Computed values

| compound | symmetry | system | theory | remark | result | measured |
|---|---|---|---|---|---|---|
| Pb3Si | R3m | - | LAK | - | calculated bandgap 0.0 eV | - |
| Hg2SSe | Cm | - | MACE-MPA-0 (machine-learned potential) | - | cell volume per atom 29 Å³ per atom | - |
| scandium tantalum oxide (ScTaO4) | Pmn2_1 | - | SevenNet-l3i5 (machine-learned potential) | - | bulk modulus B 108 GPa | - |
| NaLaZr2O6 | Pmma | +1.2% biaxial strain in the (010) plane | DFT (PBE) | - | total energy per atom referenced to zero strain 3.549 meV per atom; average of the two in-plane principal stresses (tension taken as positive) 3.491 GPa | - |
| WMoS6 | Amm2 | - | DFT (PBE) | doubtful: it includes the strain energy of another functional's geometry | ΔHf -0.1 eV/atom | - |
| Zr2AlC MAX phase | P63/mmc | - | r2SCAN meta-GGA | - | ΔHf -0.8 eV/atom | - |
| copper cadmium zinc oxide (Cu2CdZn2O5) | R3m | - | DFT (PBE) | - | cell volume per atom 13 Å³ per atom | - |
| ZrSiO4 | I-4m2 | - | r2SCAN meta-GGA | doubtful: it includes the strain energy of another functional's geometry | ΔHf -3.1 eV/atom | ZrSiO4 (tetragonal, I41/amd): formation enthalpy -486.4 kcal/mol (298 K) |
| Nb4As3P | C2 | -1.6% biaxial strain in the (010) plane | PET-MAD-S 1.6+D3(BJ) (machine-learned potential) | - | total energy per atom referenced to zero strain 8.627 meV per atom; average of the two in-plane principal stresses (tension taken as positive) -5.163 GPa | - |
| Mg3CdO4 | Pm-3m | +1% biaxial strain in the (110) plane | PET-OMAD-S (machine-learned potential) | - | total energy per atom referenced to zero strain 2.037 meV per atom; average of the two in-plane principal stresses (tension taken as positive) 3.027 GPa | - |
| scandium indium boride (ScIn3B3) | R3m | - | PET-OMat-S (machine-learned potential) | - | ΔHf 0.5 eV/atom | - |
| tungsten oxide (WO2) | Pa-3 | - | PET-OMAD-S (machine-learned potential) | - | cell volume per atom 10 Å³ per atom | WO2 (P21/c): volume 11.09 Å³/atom (diffraction) |
| Na2TaNbO6 | R3 | - | MACE-MPA-0 (machine-learned potential) | - | GH 57.65 GPa; polycrystalline Young's modulus (Hill) 147.4 GPa; elastic tensor component C11 208.4 GPa; elastic tensor component C12 68.79 GPa; elastic tensor component C13 64.18 GPa; elastic tensor component C33 186.7 GPa | - |
| Nb | - | - | DFT (PBE) | - | DOS within ~0.2 eV of EF 1.469 states/eV per atom; average electron speed at the Fermi level 5.747 10⁵ m/s | - |
| hafnium zirconium oxide (HfZrO4) | Pmmn | +3% uniaxial strain along [010] | WC | - | calculated direct gap Eg,dir 4.025 eV | - |
| indium aluminum nitride (In3AlN4) | Cmmm | - | PET-MAD-S 1.6 (machine-learned potential) | - | lowest optical-branch frequency at the BZ center (negative for an imaginary mode) 65.53 cm⁻¹ | - |
| ZrHf2S2Se4 | - | isolated sheet, +2.25% uniaxial strain in its plane, at right angles to a shortest lattice vector, other dimensions held | r2SCAN meta-GGA | without LO-TO splitting | ω_max(Γ) 297 cm⁻¹ | - |
| GdPtHgAg intermetallic | F-43m | - | r2SCAN meta-GGA | - | DOS within ~0.2 eV of EF 0.483 states/eV per atom; average electron speed at the Fermi level 7.211 10⁵ m/s; degree of spin polarisation around EF 20.17 %; maximum site-projected spin moment 7.090 μ_B | - |
| titanium tin selenide (TiSnSe4) | P-3m1 | +0.5% biaxial strain in the (0001) plane | DFT-LDA | - | DOS within ~0.2 eV of EF 0.227 states/eV per atom; total energy per atom referenced to zero strain 0.511 meV per atom; average of the two in-plane principal stresses (tension taken as positive) 0.670 GPa | - |
| lithium tantalum niobium oxide (Li2TaNbO6) | C2/m | - | HSE06@PBE | - | calculated direct gap Eg,dir 5.803 eV | - |
| strontium nickel molybdenum oxide (Sr2NiMoO6) | Fm-3m | +4.5% shear strain between [001] and [110] | DFT (PBEsol) | doubtful | net magnetic moment μ 0.2 μB/atom | - |
| Mg3Bi | Pm-3m | on the lattice of Mg3Sb | DFT (PBEsol) | - | bulk modulus B 54 GPa | - |
| lanthanum cadmium germanide (La2CdGe) | Amm2 | on the lattice of La2CdSi | r2SCAN meta-GGA | - | DOS within ~0.2 eV of EF 0.941 states/eV per atom; average electron speed at the Fermi level 2.070 10⁵ m/s | - |
| monoclinic BiBaO3 | C2/m | +1% uniaxial strain along [010] | r2SCAN meta-GGA | - | total energy per atom referenced to zero strain 0.747 meV per atom; stress along the uniaxial loading direction (positive for tension) 1.456 GPa | - |
| TiSiO4 | P6_3mc | +1% biaxial strain in the (0001) plane, other dimensions held | MACE-MPA-0+D3(BJ) (machine-learned potential) | - | total energy per atom referenced to zero strain 3.083 meV per atom; average of the two in-plane principal stresses (tension taken as positive) 2.340 GPa | - |
| CdO | P3121 | on the lattice of HgO | PBE+D3(BJ) | - | average nearest-neighbour interatomic distance 2.330 Å; average distance from the Cd site to its 2 nearest neighbors 2.330 Å | - |
| TiSSe | - | isolated sheet, on the lattice of SnSSe | HSE06 hybrid DFT | doubtful | IP 6.2 eV | - |
| cobalt tin carbide (Co6Sn4C) | P6_3/mmc | - | DFT (PBE) | - | net magnetic moment μ 0.0 μB/atom | - |
| Sc2MnAlO6 | P4/mmm | at 8 GPa | HSE06 hybrid DFT | - | net magnetic moment μ 0.3 μB/atom | - |
| VTaLiNaO6 | R3 | -1.2% biaxial strain in the (11-20) plane | PET-OMAD-S+D3(BJ) (machine-learned potential) | - | cell volume per atom 10 Å³ per atom | - |
| Ba2NbTiO6 | P4/mmm | - | r2SCAN meta-GGA | without LO-TO splitting | ω_max(Γ) 652 cm⁻¹ | - |
| niobium molybdenum rhenium sulfide (NbMo2ReS8) | P-6m2 | - | DFT (PBEsol) | doubtful | maximum site-projected spin moment 0.306 μ_B | - |